Simulation summary

cubic ordered Ga0.75Al0.25Sb (#215) was studied in r2SCAN+rVV10, where its formation energy per atom equals -0.21 eV/atom.
Within r2SCAN, HoCd4 (Imma) is found to have a V/N of 22.9 A^3/atom.
triclinic MnC4N4H20Te2 (#2) was studied in HSE06, where its computed smallest valence-to-conduction band separation at the same k-point equals 2.53 eV.
Within r2SCAN, tetragonal Pt5AgSi (#123) is found to have a density ρ of 16.87 g cm⁻³, a formation energy ΔEcp relative to the most competing phases of 52 meV/atom, a cohesive energy of the solid of 5.45 eV/atom and a N(EF) of 0.73 per eV per atom.
Within r2SCAN+U, orthorhombic chromium(III) molybdate (#60) is found to have a total magnetic moment per atom of 0.00 μB per atom.
Within r2SCAN, B2 TiCo (Pm-3m) (no spin) is found to have a density ρ of 6.90 g cm⁻³, a cohesive energy of the solid of 4.95 eV/atom and a N(EF) of 1.413 per eV per atom.
Within PBEsol+DMFT at 600 K with a fixed double counting, rhombohedral Fe2Co2Al (#166) (double counting: fixed, bands: pbesol, kelvin: 600) is found to have a relative DMFT spectral weight of the magnetic ions at the poorer gap edge (taken as 0 for no gap or a gap set by a wide band) of 0.00 %.
orthorhombic Pd2Se3 (#59) was studied in r2SCAN, where its computed Eg equals 0.27 eV.
a (0 0 1)-oriented orthorhombic ZrIrZn surface (#63) was studied in r2SCAN, where its surface energy equals 1.84 J/m^2.
Within r2SCAN, monoclinic Rb2Ba2O3 (#12) is found to have a G of 13 GPa and an E-modulus of 35 GPa.
Within r2SCAN, tetragonal Ba2IrN2 (#139) is found to have a K0 of 63 GPa.
Within r2SCAN, rhombohedral Ru2FeSi (#166) is found to have a total magnetic moment per atom of 0.00 μB per atom.
Within r2SCAN, a (0 0 1)-oriented orthorhombic Fe13Pt3 surface (#38) is found to have a surface energy of 2.21 J/m^2.
a (11-20)-oriented rhombohedral BiScTe3 surface (#160) was studied in r2SCAN+rVV10, where its surface energy equals 0.67 J/m^2.
Within r2SCAN, Sc6Ga2N (Fm-3m) is found to have a density ρ of 4.16 g cm⁻³, a formation energy ΔEcp relative to the most competing phases of 67 meV/atom, a cohesive energy of the solid of 4.68 eV/atom and a N(EF) of 0.88 per eV per atom.
Within AFQMC on cohesion (against r2SCAN), FeSi-type ruthenium monosilicide (#198) is found to have a ΔE_coh (AFQMC − DFT) of 0.34 eV/atom.
wurtzite lithium bromide was studied in r2SCAN, where its energy of the rocksalt phase relative to this phase equals 7 meV/atom.
Within HSE06, LaCuNb2O7 (P4/mmm) is found to have a computed smallest valence-to-conduction band separation at the same k-point of 2.37 eV.
a (0 1 0)-oriented orthorhombic NaRhPb2 surface (#63) was studied in r2SCAN, where its surface energy equals 0.39 J/m^2.
a (0001)-oriented trigonal Sc3Cu2Ga surface (#164) was studied in r2SCAN, where its surface energy equals 1.43 J/m^2.
Within r2SCAN, orthorhombic HoTa2N4 (#63) is found to have a formation energy per atom of -1.59 eV/atom.
tetragonal iron hemiboride was studied in r2SCAN, where its site magnetic moment (max.) equals 2.45 Bohr magnetons, its μ_0M_s equals 1.97 T, its abs(P(EF)) equals 58 % and its energy of the lowest non-ferromagnetic order relative to the ferromagnetic state equals 164 meV per magnetic atom. In the lab, it shows an ordered moment of 1.9 μB (tetragonal CuAl2-type, for Fe) and a saturation magnetisation of 1.51 T (293 K).
cubic Ru2MnAl (#225) was studied in r2SCAN, where its V/N equals 13.1 A^3/atom.
Within r2SCAN, rhombohedral LiAgF2 (#166) is found to have an E_rel (chalcopyrite) of 31 meV/atom.
T2-MgAl2C2 was studied in r2SCAN, where its total magnetic moment per atom equals 0.00 μB per atom.
tetragonal Mn3Ni9Ga4 (#123) was studied in PBEsol+DMFT at 600 K with a fixed double counting, paramagnetic, where its energy gap from paramagnetic DMFT equals 0.0 eV, its largest DMFT instantaneous local moment m_inst along the spin quantisation axis equals 3.65 Bohr magnetons and its long-lived local magnetic moment (DMFT) equals 3.49 Bohr magnetons.
Within r2SCAN+U, monoclinic CaV3O8 (#12) is found to have a formation energy per atom of -2.62 eV/atom.
The (0001) surface of O3-NaTiO2 (R-3m) was studied in r2SCAN, where its work function Φ equals 2.85 eV.
tetragonal Rb2SnTe5 (#140) was studied in DD-r2SCANH with spin-orbit coupling, where its computed Eg equals 1.03 eV.
a (2 3 1)-oriented tetragonal MnAl4 surface (#87) was studied in r2SCAN, where its work function Φ equals 4.14 eV.
Within r2SCAN, GdFeO3-type lanthanum titanium trioxide is found to have a site magnetic moment (max.) of 0.55 Bohr magnetons, a μ_0M_s of 0.00 T, an abs(P(EF)) of 0.00 % and an energy of the lowest non-ferromagnetic order relative to the ferromagnetic state of -14 meV per magnetic atom. Experimentally, it has an ordered moment of 0.46 μB (orthorhombic, for Ti). Experimentally, LaTiO3 (phase not stated) has a saturation moment per atom of 0.0014 μB (polycrystal, 4.2 K, weak ferromagnet, approximate value).
hexagonal divanadium nitride was studied in r2SCAN, where its G equals 151 GPa and its E-modulus equals 385 GPa.